Calculated properties

Cu3Ag2Co3 (P3m1); EAM (force field) (remark: without LO-TO splitting); maximum zone-center phonon frequency (no LO-TO splitting): 290 1/cm
YPtSb (F-43m); r²SCAN0; calculated bandgap: 1.56 eV; vs expt.: band gap = 0.16 eV (high-temperature resistivity)
MgZr3As (Pm-3m); PBEsol+SOC; electronic DOS in a window of about ±0.2 eV centered on the Fermi energy: 0.769 states/eV per atom
LiO (P-62m), at 6 GPa; HSE06; calculated bandgap: 4.08 eV; vs expt.: LiO (P63/mmc) at ambient pressure: optical gap = 3.0 eV (powder, 295 K, UV/Vis diffuse reflectance)
Zn4SrS5 (C2/m); r2SCAN; electron effective mass m*: 0.43 m₀
GaCuSr (P6_3/mmc); HSE03; calculated bandgap: 0.00 eV
Ni2Re (Cmcm); CHGNet 0.3.0 (machine-learned potential); lowest zone-centre optic mode frequency (negative when imaginary): 102.7 1/cm
SnNi2Zr2 (Cmmm); SOGGA; mean atomic volume: 17.0 Å3/atom; vs expt.: SnNi2Zr2 (P4/mbm): volume = 17.05 Å³/atom (diffraction)
W2RuN (P-6m2); MS-PBEl; electronic DOS in a window of about ±0.2 eV centered on the Fermi energy: 0.486 states/eV per atom; average Fermi velocity: 4.115 10⁵ m/s
Au3Y2Ca (P4/mmm); optB88-vdW; electronic DOS in a window of about ±0.4 eV centered on the Fermi energy: 0.627 states/eV per atom
Li2HgBr4 (I-42m), at 0.5 GPa; PBEsol; lowest zone-centre optic mode frequency (negative when imaginary): 42.51 1/cm; average electronic part of the relative permittivity: 3.771; zero-frequency electronic refractive index (directional average): 1.942; signed birefringence (nε − nω): -0.013
Mg2CdHgZn2Te6 (P2); HSE06; calculated bandgap: 1.12 eV
Cu6PtIrRh4 (Cm); r2SCAN; electronic DOS in a window of about ±0.4 eV centered on the Fermi energy: 1.045 states/eV per atom; max. Γ phonon freq. (computed cell): 253.4 1/cm
ilmenite CdSnO3 (R-3), -0.75% uniaxial strain along [11-20]; r2SCAN; ε(0): 11.5
full-Heusler AuBa2Sb; PBEsol on HSE06 bands + SOC; directionally averaged electron mobility at room temperature: 335.6 cm²/(V s); Tr(μh)/3 at room temperature: 132.7 cm²/(V s)
Al2Fe3Ge (P-3m1), on the lattice of Fe3Al2Si; r2SCAN; lowest zone-centre optic mode frequency (negative when imaginary): 155.9 1/cm
CeRbS2 (R-3m), +2.4% uniaxial strain along [1-100]; MACE-MPA-0 (machine-learned potential); mean atomic volume: 30.4 Å3/atom; vs expt.: unstrained CeRbS2 (R-3m): volume = 29.77 Å³/atom (293 K, diffraction)
Hf3ZrC4 (Pmmm); PET-OMat-S (machine-learned potential); heat of formation: -0.98 eV/atom
SrIn2O4 (Fd-3m); LDA (remark: doubtful: it includes the strain energy of another functional's geometry); heat of formation: -2.28 eV/atom
InGaPSb (Pmm2), +3% uniaxial strain along [100], other dimensions held; CHGNet 0.3.0 (machine-learned potential) (remark: doubtful: it relaxed to a cell whose proportions differ from the given one's by over 8%); strain-induced change in total energy: 3.603 meV/atom; uniaxial normal stress (compression negative): 1.328 GPa
Y2CoRu3P4 (C222), +2% biaxial strain in the (001) plane; PET-OMat-S (machine-learned potential); strain-induced change in total energy: 10.61 meV/atom; mean in-plane stress σ∥ (positive = tensile): 5.161 GPa
CoZrAs (F-43m), +1.2% biaxial strain in the (001) plane; PET-OMat-S (machine-learned potential); lowest zone-centre optic mode frequency (negative when imaginary): 198.2 1/cm; average lattice thermal conductivity at room temperature: 17.04 W/(m K); κL (⊥ c, 300 K): 16.79 W/(m K); phonon thermal conductivity along the c-axis at room temperature: 17.54 W/(m K); Tr(κL)/3 at room temperature with zero isotopic mass variance: 17.58 W/(m K)
AgCuIn2Se3S (P1); r2SCAN; average distance between S and its 4 nearest neighbours: 2.454 Å
Zr6C5 (C2/m), on the lattice of Ti6C5; HSEsol; electronic DOS in a window of about ±0.4 eV centered on the Fermi energy: 0.173 states/eV per atom
IrCoNi2Si2 (P4mm); PBEsol; magnetization M: 0.13 μB/atom
K2PbGeBr6 (R3), at 6 GPa; LDA; lowest zone-centre optic mode frequency (negative when imaginary): 36.59 1/cm
ZnMgO2 (Cmmm), -0.75% biaxial strain in the (001) plane; PET-OMAD-S (machine-learned potential); strain-induced change in total energy: 0.533 meV/atom; mean in-plane stress σ∥ (positive = tensile): -0.900 GPa
GaHg2AgS4 (I-42m), +2% biaxial strain in the (001) plane, other dimensions held; PBEsol; lowest zone-centre optic mode frequency (negative when imaginary): 31.24 1/cm
PtFeSrP2 (I-4m2); MACE-MPA-0 (machine-learned potential); heat of formation: -0.77 eV/atom
ScCaLiF6 (P3); LDA; mean atomic volume: 10.0 Å3/atom
Pt2IBr3 (P1); PET-OMat-S (machine-learned potential); incompressibility: 4 GPa
Hg2SnSiAs4 (I-4), +1% biaxial strain in the (001) plane; r2SCAN; strain-induced change in total energy: 1.214 meV/atom; mean in-plane stress σ∥ (positive = tensile): 0.728 GPa